Task: estimate the PET-MAD-S 1.6+D3(BJ) (machine-learned potential) result for Rh3P3I5Br in P31m, trigonal (remark: without LO-TO splitting).
Answer: highest optical phonon frequency at Γ 431 1/cm

Task: estimate the r2SCAN+D3(BJ) result for KClF6 in R-3, rhombohedral (uniaxial strain ∥ [11-20]: +2.25%) (remark: without LO-TO splitting).
Answer: highest optical phonon frequency at Γ 573 1/cm

Task: estimate the r2SCAN result for HfFeNiSi2 in I-4m2, tetragonal (remark: without LO-TO splitting).
Answer: highest optical phonon frequency at Γ 534 1/cm

Task: estimate the PBEsol result for ordered Cd0.2Zn0.8Se0.4Te0.6 in R3m, rhombohedral (uniaxial strain ∥ [1-100]: -2%) (remark: without LO-TO splitting).
Answer: highest optical phonon frequency at Γ 224 1/cm

Task: estimate the BEEF-vdW result for RbKAuBi in P21/m (remark: without LO-TO splitting).
Answer: highest optical phonon frequency at Γ 132 1/cm

Task: estimate the MACE-MPA-0+D3(BJ) (machine-learned potential) result for Sr4AsBiO in I4mm, tetragonal (remark: without LO-TO splitting).
Answer: highest optical phonon frequency at Γ 297 1/cm

Q: What does r2SCAN give for BaNbBiO6 in P312, trigonal (remark: without LO-TO splitting)?
A: The highest optical phonon frequency at Γ is 689 1/cm.

Task: estimate the PBEsol result for ZnSiO3 ilmenite (remark: without LO-TO splitting).
Answer: highest optical phonon frequency at Γ 769 1/cm

Q: What does PBEsol give for Zr6N in P-31m, trigonal (remark: without LO-TO splitting)?
A: The highest optical phonon frequency at Γ is 507 1/cm.

Task: estimate the PET-OMat-S (machine-learned potential) result for Hf2TaInC in P4/mmm, tetragonal (remark: without LO-TO splitting).
Answer: highest optical phonon frequency at Γ 685 1/cm

Task: estimate the PBEsol+D3 result for CaClI in C2/m (remark: without LO-TO splitting).
Answer: highest optical phonon frequency at Γ 248 1/cm

Task: estimate the EAM (force field) result for Au5Cu in P4/mmm, tetragonal (remark: without LO-TO splitting).
Answer: highest optical phonon frequency at Γ 178 1/cm

Q: What does PET-OMAD-S (machine-learned potential) give for Sc2Te3 in C2/c (at 2 GPa) (remark: without LO-TO splitting)?
A: The highest optical phonon frequency at Γ is 258 1/cm.

Q: What does r2SCAN give for GaAl5P6 in P-4m2, tetragonal (remark: without LO-TO splitting)?
A: The highest optical phonon frequency at Γ is 491 1/cm.

Task: estimate the r2SCAN result for B11 TiAu in P4/nmm, tetragonal (uniaxial strain ∥ [001]: +2.4%) (remark: without LO-TO splitting).
Answer: highest optical phonon frequency at Γ 284 1/cm

Task: estimate the HSE06 result for Ag2AsS3 in Imm2 (-1.5% biaxial strain in the (100) plane) (remark: doubtful: it relaxed to a cell whose proportions differ from the given one's by over 8%; without LO-TO splitting).
Answer: highest optical phonon frequency at Γ 402 1/cm

Task: estimate the PET-OMat-S+D3(BJ) (machine-learned potential) result for GaVO4 in F-43m (on the lattice of AlVO4) (remark: without LO-TO splitting).
Answer: highest optical phonon frequency at Γ 1092 1/cm

Q: What does PBEsol give for Zn2BiSbO6 in R-3, rhombohedral (remark: without LO-TO splitting)?
A: The highest optical phonon frequency at Γ is 641 1/cm.

Q: What does BEEF-vdW give for Fe2CoGa in F-43m (remark: without LO-TO splitting)?
A: The highest optical phonon frequency at Γ is 261 1/cm.

Task: estimate the r2SCAN result for Y2MnRe3Al4C2 in Fmmm, orthorhombic (in the unit cell of Y2MnFe3Al4C2) (remark: without LO-TO splitting).
Answer: highest optical phonon frequency at Γ 1073 1/cm

Q: What does HSE12s give for LaAgMgCd4 in P4/mmm, tetragonal (remark: without LO-TO splitting)?
A: The highest optical phonon frequency at Γ is 190 1/cm.

Q: What does r2SCAN give for Sr3V2O8 in R-3m (-1.2% biaxial strain in the (0001) plane) (remark: without LO-TO splitting)?
A: The highest optical phonon frequency at Γ is 898 1/cm.

Q: What does PBEsol give for delafossite AgInO2 in R-3m (remark: without LO-TO splitting)?
A: The highest optical phonon frequency at Γ is 602 1/cm.
Measurements on AgInO2 (R-3m) find a highest zone-centre phonon of 614 cm⁻¹ (3-layer polytype, powder, Raman).

Task: estimate the MACE-MPA-0 (machine-learned potential) result for VAl2F4 in I4/mmm (remark: without LO-TO splitting).
Answer: highest optical phonon frequency at Γ 579 1/cm

Q: What does r2SCAN give for La3ZnCd2 in P4/mmm, tetragonal (remark: without LO-TO splitting)?
A: The highest optical phonon frequency at Γ is 112 1/cm.

Q: What does rVV10 give for Sn3GeTe4 in Pm (remark: without LO-TO splitting)?
A: The highest optical phonon frequency at Γ is 156 1/cm.

Q: What does r2SCAN give for Rh2Cu3 in R-3m, rhombohedral (+0.5% (0001) biaxial strain) (remark: without LO-TO splitting)?
A: The highest optical phonon frequency at Γ is 254 1/cm.

Task: estimate the SevenNet-l3i5 (machine-learned potential) result for Pd2Ni in I4/mmm, tetragonal (uniaxial strain ∥ [001]: +2%) (remark: doubtful: it relaxed to a cell whose proportions differ from the given one's by over 8%; without LO-TO splitting).
Answer: highest optical phonon frequency at Γ 247 1/cm

Task: estimate the PBEsol result for RbScS2 in P-3m1, trigonal (remark: without LO-TO splitting).
Answer: highest optical phonon frequency at Γ 329 1/cm

Task: estimate the PBEsol result for ScSbSe in P4/nmm, tetragonal (remark: without LO-TO splitting).
Answer: highest optical phonon frequency at Γ 256 1/cm

Q: What does PET-OMat-S (machine-learned potential) give for Dy2Ni2Te in P-6m2 (remark: without LO-TO splitting)?
A: The highest optical phonon frequency at Γ is 241 1/cm.

Task: estimate the HSE06 result for CoBiS in Pmn2_1, orthorhombic (remark: without LO-TO splitting).
Answer: highest optical phonon frequency at Γ 341 1/cm